DFT results

| Crystal | Space group | System | Theory | Remark | Result | measured |
|---|---|---|---|---|---|---|
| NaLaNiCuAs2 | P-6m2 | +1.6% biaxial strain in the (0001) plane, other dimensions held | r2SCAN+SOC | - | electronic DOS in a window of about ±0.4 eV centered on the Fermi energy 0.545 states/eV per atom | - |
| trigonal Ni7PtSn8 | P-3m1, #164 | - | r²SCAN | - | heat of formation -0.26 eV per atom | - |
| NbCo3Al2 | P4/mmm | - | HSE06 | doubtful: it includes the strain energy of another functional's geometry | heat of formation -0.24 eV per atom | - |
| Rb2PdF3Cl | Amm2 | - | TASK | doubtful | average electron effective mass 3.13 m_e | - |
| hexagonal HfPdAs | P-62m, #189 | - | TM | - | cell volume per atom 16.6 A^3/atom | - |
| NbW2Pt2Al4 | C222 | - | PET-OMAD-S (machine-learned potential) | without LO-TO splitting | ω_max(Γ) 371 cm⁻¹ | - |
| anti-ThCr2Si2-type Er2BiO2 | I4/mmm, #139 | pressurized to 2.5 GPa | MACE-MPA-0 (machine-learned potential) | - | cell volume per atom 19.8 A^3/atom | - |
| Ni5Sn | C2/m | - | r²SCAN | - | average Ni-site bond length (12 nearest neighbors) 2.560 Å | - |
| tetragonal ordered Si0.3Ge0.7 | I-4m2, #119 | uniaxially strained by +2.4% along [100] | Tersoff (force field) | - | energy difference ΔE with respect to the unstrained lattice 5.557 meV/atom; uniaxial stress (tension positive) 3.413 GPa | - |
| monoclinic tin tetrafluoride | C2/c, #15 | - | HSE06+D3(BJ) | - | theoretical direct gap Eg,dir 5.029 eV; hole effective mass mh* harmonically averaged over directions 1.693 m_e | - |
| cubic Cu6SnO8 | Fm-3m, #225 | pressurized to 6 GPa | PBEsol+DMFT | - | long-time d-shell moment in the paramagnet (maximum over sites) 0.802 μB; highest instantaneous on-site magnetic moment of the d electrons 0.923 μB | - |
| tetragonal bismuth oxyselenide | I4/mmm, #139 | [001]–[100] shear strain: +1.5% | LDA (VWN) | - | average electron effective mass 0.16 m_e | unstrained Bi2O2Se (I4/mmm): electron mass 0.13 m_e (in the basal plane, Shubnikov-de Haas oscillations) |